With LDA, we obtain for SnPBr (space group P3m1) (1 GPa) a theoretical band gap of 0.39 eV.
Calculations on TaSi3CGe3 (space group Cm) with GGA-PBEsol yield a density of states within about 0.2 eV of the Fermi energy of 0.445 states/eV per atom.
Calculations on NiFe (space group C2/m) (+3% uniaxial strain along [010], other dimensions held) with PET-OMat-S (machine-learned potential) yield a ΔE vs. the undeformed cell of 8.039 meV atom⁻¹ and a longitudinal stress in uniaxial tension (+) or compression (−) of 7.275 GPa.
Calculations on Cs2Se (space group P63/mmc) (at 0.5 GPa) with HSE06@PBE yield a theoretical minimum direct band gap of 2.866 eV.
With r²SCAN, we obtain for LiZn2 (space group P6/mmm) a frequency of the lowest Γ-point optical mode (negative values denote imaginary frequencies) of -25.32 cm-1.
With WC, we obtain for CsInO2 (space group P63/mmc) a conduction-band effective mass of 0.28 m₀.
Calculations on Zr5Ge3 (space group P63/mcm) with WC yield a density of states within about 0.4 eV of the Fermi energy of 0.506 states/eV per atom.
Calculations on TaNb2N3 (space group P-6m2) ((0001)-plane biaxial strain: -1.5%) with PET-OMat-S (machine-learned potential) yield a ΔE vs. the undeformed cell of 11.99 meV atom⁻¹ and an avg. in-plane stress (+ = tension) of -11.82 GPa.
With HSE06@PBE, we obtain for tetragonal bismuth oxyiodide (space group P4/nmm) a theoretical minimum direct band gap of 2.546 eV. Measurements on it find a smallest direct gap of 1.94 eV (298 K, optical absorption).
With PET-OMat-S (machine-learned potential), we obtain for Ge2Sc2Te5 (space group P3m1) (remark: doubtful: it includes the strain energy of another functional's geometry) an energy per atom referenced to the P-3m1-ordered phase with 29% unlike pairs of -5.715 meV atom⁻¹.
Calculations on ordered Na0.75Li0.25S (space group P-3m1) ((0001)-plane biaxial strain: -1.2%) with LDA yield a strain component in the direction normal to (0001) of 0.430 %.
With r²SCAN, we obtain for cubic perovskite YAlO3 (space group Pm-3m) an enthalpy of formation of -3.53 eV atom⁻¹. When YAlO3 (perovskite, Pnma) is measured, the formation enthalpy is -1813.4 kJ/mol (298 K).
With GGA-PBE, we obtain for HfTaMoSi6 (space group P2) ((100)-plane biaxial strain: +3.6%) a density of states within about 0.2 eV of the Fermi energy of 0.327 states/eV per atom.
Calculations on B2 TiPd (space group Pm-3m) with GGA-PBE yield a volume of 16.0 A^3/atom. As measured, it has a volume of 16.08 Å³/atom (diffraction).
With LDA, we obtain for ordered Ga0.5Al0.5Sb (space group R3m) ((0001)-plane biaxial strain: +2%) (remark: without LO-TO splitting) a highest-frequency Γ mode without LO–TO splitting of 319 cm-1.
With MACE-MPA-0 (machine-learned potential), we obtain for Cu2CN2 (space group I4/mmm) ((100)-plane biaxial strain: -1.5%) a frequency of the lowest Γ-point optical mode (negative values denote imaginary frequencies) of -149.7 cm-1.
Calculations on TaV2CN2 (space group P3m1) with GGA-PBE yield an enthalpy of formation of -0.80 eV atom⁻¹.
With GGA-PBEsol, we obtain for Pb2GeSn (space group P-6m2) a volume of 33.1 A^3/atom.
With GGA-PBE, we obtain for lithium hexafluorophosphate (LiPF6) (space group R-3) ((0001)-plane biaxial strain: +2%) (remark: without LO-TO splitting) a highest-frequency Γ mode without LO–TO splitting of 769 cm-1.
Calculations on Lu4PdGe8 (space group Pmm2) (5 GPa) with GGA-PBEsol yield a volume of 18.1 A^3/atom.
Calculations on antifluorite lithium telluride (2 GPa) with TASK yield a conduction-band effective mass of 0.34 m₀.
With GGA-PBE, we obtain for GeTi3O8 (space group C2) an average Ti-site bond length (4 nearest neighbors) of 1.813 angstrom.
Calculations on Pd3Ni4 (space group R3m) (NM calculation) with GGA-PBEsol (remark: doubtful) yield a density of states within about 0.4 eV of the Fermi energy of 1.948 states/eV per atom.
With r²SCAN0, we obtain for aktashite (Cu6Hg3As4S12) (uniaxial strain ε = +1.5% along [0001]) a theoretical band gap of 2.14 eV.